Compound & Symmetry & Case & Functional & Remark & Result & experimental value \\
\hline
Zr8C4N3(2 0 -1) & C2/m & - & the study of adsorption in BEEF-vdW (on RPBE's structures) & - & spread of the adsorption energy of H over BEEF-vdW's ensemble 0.14 eV & - \\
Bi7Ga16CrS32 & I4 & - & r2SCAN & the magnetic order is undecided & largest atomic moment 3.20 μB; magnetisation 0.03 T; lead of parallel spins over the best other order 0.0 meV per magnetic atom & - \\
K2Gd2Sb2Se9 & C2/m & - & r2SCAN+rVV10 & - & volume 28 Å³ per atom & volume 28.18 Å³/atom (diffraction) \\
CsBrF & I4/mmm & - & HSE06+D3 & - & net moment 0.0 μB per atom & - \\
D03 Fe3Al(3 1 1) & - & - & r2SCAN & - & surface energy 2.2 J/m² & - \\
Cu2SiS3 & Cmc21 & (100) surface & r2SCAN+rVV10 & - & ionization potential 5.3 eV & - \\
Nb2Co3Ge & P6_3/mmc & - & PBEsol & - & density 9.44 g/cm³; energy above competing phases 18 meV/atom; states at Fermi level 1.11 per eV per atom & - \\
YNiP(10-14) & P6_3/mmc & NSP calculation & r2SCAN & - & work function 3.6 eV & - \\
Cd2InBi5 & Cm & - & r2SCAN+rVV10 & - & net moment 0.0 μB per atom & - \\
BaAlBO4 & R3 & - & r2SCAN & - & density 4.20 g/cm³; cohesive energy 6.40 eV/atom & - \\
Ni3O2(O2)3 & R-3 & - & r2SCAN & - & energy of formation -0.5 eV per atom & - \\
Y4GaN3 & P6_3/mmc & - & r2SCAN & - & energy of formation -1.6 eV per atom & - \\
MgMoN2(10-10) & P6_3/mmc & - & r2SCAN & about 0.4 eV more on a face of like energy & semilocal ionisation energy 3.03 eV; semilocal electron affinity 2.18 eV & - \\
LiH & Fm-3m & - & r2SCAN & - & volume 8 Å³ per atom & volume 8.45 Å³/atom (diffraction) \\
Pr2Ni12Si7 & P-6 & - & r2SCAN & - & energy of formation -0.6 eV per atom & - \\
HfNbN2(1 0 0) & P4/mmm & - & r2SCAN+rVV10 & - & surface energy 2.4 J/m² & - \\
Mn13Fe3(0 1 3) & Amm2 & - & r2SCAN & - & surface energy 1.9 J/m² & - \\
HfGeSe3 & R-3 & - & r2SCAN+rVV10 & - & energy of formation -0.9 eV per atom & - \\
BiS2 & C2/m & - & rev-vdW-DF2 & - & exfoliation energy 29.6 meV/Å² & - \\
HgGa2Se3 & P2_1/m & neutral selenium-site vacancy, in the selenium-rich limit & r2SCAN+D4 & - & defect formation energy 1.3 eV & - \\
Cu2SnTe2Se & Imm2 & - & r2SCAN+rVV10 & - & volume 26 Å³ per atom & - \\
ZrFe2Si2 & Pbcm & - & r2SCAN & - & density 6.39 g/cm³; energy above competing phases 18 meV/atom; cohesive energy 5.42 eV/atom; states at Fermi level 0.44 per eV per atom & - \\
Zn2TeS & I-42d & (110) surface & r2SCAN+rVV10 & - & ionization potential 5.8 eV & - \\
CaB2C6 & Fmm2 & - & r2SCAN & - & density 2.17 g/cm³; energy above competing phases 41 meV/atom; cohesive energy 6.89 eV/atom & - \\